DFT results

## TiNbVN3 [Imm2, no. 44], (100) in-plane biaxial strain of +1.5%
DFT (LDA) results
density of states within about 0.2 eV of the Fermi energy: 0.555 states/eV per atom
energy relative to the unstrained structure: 8.192 meV/atom
average in-plane normal stress (+ tensile, − compressive): 9.442 GPa

## PtCrO2 [C2/m, no. 12], uniaxial [001] strain of +3.6%
DFT-PBEsol results
mean atomic volume: 10.8 Å³ per atom

## RuRhAgAl [F-43m, no. 216]
DFT-PBE results
lowest q = 0 optical phonon frequency ν_opt (minus sign if imaginary): 144.3 1/cm

## Cd3Be3SSe5 [P3m1], -1.5% biaxial strain in the (0001) plane
PET-MAD-S 1.6+D3(BJ) (machine-learned potential) results
energy relative to the unstrained structure: 3.268 meV/atom
average in-plane normal stress (+ tensile, − compressive): -1.659 GPa

## Bi3Sb3Se2STe6, 2D slab, uniaxial strain ε_yy = +1.5%, y in-plane and ⊥ shortest lattice vector
DFT-PBE results
energy relative to the unstrained structure: 0.983 meV/atom
uniaxial stress (tension positive): 0.723 N/m

## Cu3In4 [I4/mmm, no. 139], (100) in-plane biaxial strain of +1.5%
PET-OMat-S (machine-learned potential) results
energy relative to the unstrained structure: 1.560 meV/atom
average in-plane normal stress (+ tensile, − compressive): 0.902 GPa

## Y2AlSi2 [Immm], +4.5% uniaxial strain along [010]
DFT-r2SCAN results
mean atomic volume: 20.8 Å³ per atom
experiment: unstrained Y2AlSi2 (Immm): volume 20.17 Å³/atom (diffraction)

## GeSi3O8 [R3m]
rigid-ion Morse (force field) results
mean atomic volume: 17.9 Å³ per atom

## ordered In0.75Ga0.25N [Pm-3m, no. 221]
DFT-r2SCAN results
bulk modulus K: 195 GPa

## W4Ag3 [Fmm2, no. 42], uniaxial [001] strain of -3%
EAM (force field) results
mean atomic volume: 16.6 Å³ per atom

## Ni2RhCo [Fm-3m]
DFT-PBEsol results
density of states within about 0.2 eV of the Fermi energy: 1.749 states/eV per atom
average Fermi velocity: 1.804 10⁵ m/s
spin polarization near the Fermi level: -56.18 %
largest single-site spin moment (m_max): 1.843 μ_B

## Mg2ZnCdO4 [P-4m2, no. 115], uniaxial [110] strain of +1%
DFT-PBEsol results
effective mass of electrons: 0.24 m_0

## phenacite-type germanium nitride
PBE0+D3(BJ) results
calculated minimum direct band gap: 4.040 eV

## TiVO4 [Cmmm, no. 65], -2.4% (100) biaxial strain, out-of-plane dimension fixed
DFT-PBEsol results
calculated energy band gap: 0.00 eV

## ZnSiBi2 [P4/mmm]
MACE-MPA-0 (machine-learned potential) results
elastic stiffness constant C44: 6.07 GPa
Voigt-Reuss-Hill Poisson ratio ν_VRH: 0.438
isotropic aggregate V_P: 2.598 km/s
polycrystalline shear wave velocity: 0.866 km/s
θ_D from elastic constants: 101.3 K

## ScPb2SbO6 [P4/mmm, no. 123], external pressure of 4 GPa
DFT-PBE results
calculated energy band gap: 2.25 eV